{"compound": "1T-SnSe2", "system": "nanosheet, 3 layers thick", "method": "r2SCAN+rVV10", "ionization potential [eV]": 6.2}
{"compound": "monoclinic In2AlPSb2", "space_group": "Cm", "system": "(010) slab, 4.4-Å-thick slab", "method": "DFT (LDA)", "ionization potential [eV]": 5.3}
{"compound": "monoclinic ordered WS1.5Se0.5", "space_group": "Pm", "system": "nanosheet, 1 monolayer", "method": "DFT (LDA)", "remark": "doubtful", "harmonic mean of the directional hole effective masses [m0]": 2.359}
{"compound": "orthorhombic Li2HOI", "space_group": "Pnma", "method": "DFT-PBE", "cell length a [Å]": 10.59, "b lattice parameter [Å]": 5.624, "lattice constant c [Å]": 6.600, "theoretical density [g/cc]": 2.667, "mean nearest-neighbour (NN) spacing [Å]": 1.712, "shortest interatomic contact [Å]": 0.981, "experiment": "a = 10.339, b = 5.567, c = 6.643 Å (diffraction, on the paper's own axes)"}
{"compound": "trigonal SnPtSe4", "space_group": "P-3m1", "method": "DFT (LDA)", "N(E) within ~0.4 eV of EF [states/eV per atom]": 0.218}
{"compound": "tetragonal ordered MgS0.5Se0.5", "space_group": "P4/mmm", "system": "(110) slab, 5.3-Å-thick slab", "method": "r2SCAN+rVV10", "remark": "doubtful: it includes the strain energy of another functional's geometry", "surface energy γ [J m⁻²]": 0.5}
{"compound": "orthorhombic PtPdSi2", "space_group": "Pmc21", "system": "substitutional gallium impurity at the platinum site, 1 out of 8", "method": "DFT-PBEsol", "cell length a [Å]": 3.547, "b lattice parameter [Å]": 5.991, "lattice constant c [Å]": 5.571, "mean distance between the dopant and its 10 nearest neighbours [Å]": 2.677, "change in average atomic volume [%]": 0.612}
{"compound": "cubic Na2CdPb", "space_group": "F-43m", "system": "(110) slab, 10.6-Å-thick slab", "method": "DFT-PBE", "mean nearest-neighbour (NN) spacing [Å]": 3.158, "slab thickness between the outermost nuclei [Å]": 9.087, "shortest interatomic contact [Å]": 3.080}
{"compound": "Sb4S3Se3", "space_group": "Pm", "system": "neutral Se vacancy (site 5 of 6), 40-atom cell", "method": "PBE+D3(BJ)", "mean outward relaxation of the nearest neighbours around the defect [Å]": -0.244, "largest atomic shift in the host crystal [Å]": 0.260}
{"compound": "Ru3CoNi4", "space_group": "P2/m", "system": "Rh substituting for Ni (next to 4 Ni and 8 Ru), 1 in 16", "method": "DFT-PBEsol", "substitutional energy [eV]": 0.1}
{"compound": "fcc Ag", "system": "(001) slab, 18.2-Å-thick slab", "method": "rev-vdW-DF2", "N(E) within ~0.2 eV of EF [states/eV per atom]": 0.259}
{"compound": "monoclinic Sc3In2GaN6", "space_group": "C2/m", "method": "DFT-r2SCAN", "calculated Eg [eV]": 0.9}